Simulation summary

With rev-vdW-DF2, we obtain for ScGe2SbTe5 (space group P3m1, no. 156) (uniaxial strain ε = +1% along [1-100]) a mean lateral strain ε_lat of -0.269 %.
Calculations on Pd5AgSn2 (space group Pmm2, no. 25) (P = 2.5 GPa) with PBE yield a DOS at EF of 0.402 states/eV per atom.
Calculations on rocksalt VC with PBE yield a formation energy from the elements of -0.5 eV/atom. Measurements on it find a formation enthalpy of -0.52254 eV/atom (298 K).
With PBE, we obtain for BiSbTe3 (space group Cc, no. 9) a V/N of 36 Å^3/atom.
Calculations on B2 RuAl with vdW-DF-cx yield a DOS within ~0.2 eV of EF of 0.799 states/eV per atom.
With r2SCAN, we obtain for Mn2AuGa (space group P4/mmm, no. 123) a magnetic moment of 0.0 μB/atom.
With PBEsol, we obtain for Mg2Ag3Zn (space group R-3m, no. 166) a DOS within ~0.2 eV of EF of 0.360 states/eV per atom.
With MACE-MPA-0 (machine-learned potential), we obtain for CuBiSCl2 (space group Cmcm, no. 63) (uniaxial strain ε = -1% along [010]) a V/N of 23 Å^3/atom. In experiments on unstrained CuBiSCl2 (Cmcm), the volume is 21.81 Å³/atom (diffraction).
Calculations on ZrTiNb4N6 (space group C2) (+0.8% biaxial strain in the (001) plane) with r2SCAN yield an a of 5.534 Å, a unit cell dimension b of 9.281 Å, a lattice parameter c of 5.347 Å, a ρ of 7.571 g/cc, a ⟨dNN⟩ of 2.163 Å and a distance from niobium to the closest atom in its first coordination shell of 2.142 Å.
Calculations on fluorite CaF2 with PBEsol yield a static dielectric constant of 8. In experiments on it, the static permittivity is 6.81 (fluorite, at 1 MHz).
Calculations on SnSiGe2 (space group P-4m2, no. 115) (uniaxial strain ε = +2.4% along [001]) with PBEsol (remark: without LO-TO splitting) yield a highest phonon wavenumber at q = 0 (without LO–TO splitting) of 352 cm^-1.
With PBEsol, we obtain for zinc-blende AlAs (space group F-43m) (-0.75% uniaxial strain along [111]) (remark: doubtful: the result may have an error that comes from the set-up or the analysis) a me* of 0.31 mₑ. Experiment gives unstrained AlAs (F-43m) an electron mass of 0.71 m_e (low temperature).
Calculations on Sn3GeSi2N8 (space group Pm, no. 6) ((100)-plane biaxial strain: +1.5%) with PBE yield a longest Sn–neighbour distance in the first coordination sphere of 2.150 Å and a strain along the (100) plane normal of -1.405 %.
With r2SCAN, we obtain for MoAg (space group Cmmm) a V/N of 16 Å^3/atom.
With r2SCAN, we obtain for Cd4HgTe5 (space group Imm2, no. 44) an a of 4.644 Å, a unit cell dimension b of 23.20 Å, a lattice parameter c of 6.556 Å, a ρ of 6.057 g/cc, a ⟨dNN⟩ of 2.840 Å and a distance from cadmium to the closest atom in its first coordination shell of 2.838 Å.
With PBE+D3(BJ), we obtain for tetragonal BiOI ((001)-plane biaxial strain: +0.8%) (remark: without LO-TO splitting) a highest phonon wavenumber at q = 0 (without LO–TO splitting) of 421 cm^-1.
With PBEsol, we obtain for NaLiS2 (space group P-6m2, no. 187) a hole conductivity effective mass (directional harmonic mean) of 1.450 mₑ and a relative energy vs. P63/mmc ordering of 31.51 meV per atom.
Calculations on a sheet of WMoSe4 (+2.4% uniaxial strain along a shortest lattice vector) with HSE06@PBE yield a calculated Eg^dir of 2.002 eV.
Calculations on Li2FeNiO4 (space group I-4m2, no. 119) ((110)-plane biaxial strain: +1.6%, cell clamped out of plane) with PBEsol yield a calculated electronic band gap of 0.0 eV.
Calculations on InAlP2 (space group P-4m2, no. 115) with SevenNet-l3i5 (machine-learned potential) yield a V/N of 24 Å^3/atom.
Calculations on Ca4PBiO (space group I4mm, no. 107) with MACE-MPA-0 (machine-learned potential) yield an incompressibility of 46 GPa.
Calculations on rhombohedral LaAlO3 ((0001)-plane biaxial strain: -1%) with LDA (VWN) yield a calculated electronic band gap of 3.9 eV. Measurements on unstrained LaAlO3 (perovskite, R-3c) find a band gap of 5.6 eV.
With PBE, we obtain for LaBiAl2O6 (space group P-3m1, no. 164) a V/N of 13 Å^3/atom.
With PBEsol, we obtain for Ga4Al4N7P (space group Cm, no. 8) an a of 21.75 Å, a unit cell dimension b of 3.227 Å, a lattice parameter c of 5.602 Å, a ρ of 4.503 g/cc, a ⟨dNN⟩ of 1.927 Å and an angle between the a and c axes of the conventional cell of 104.7 °.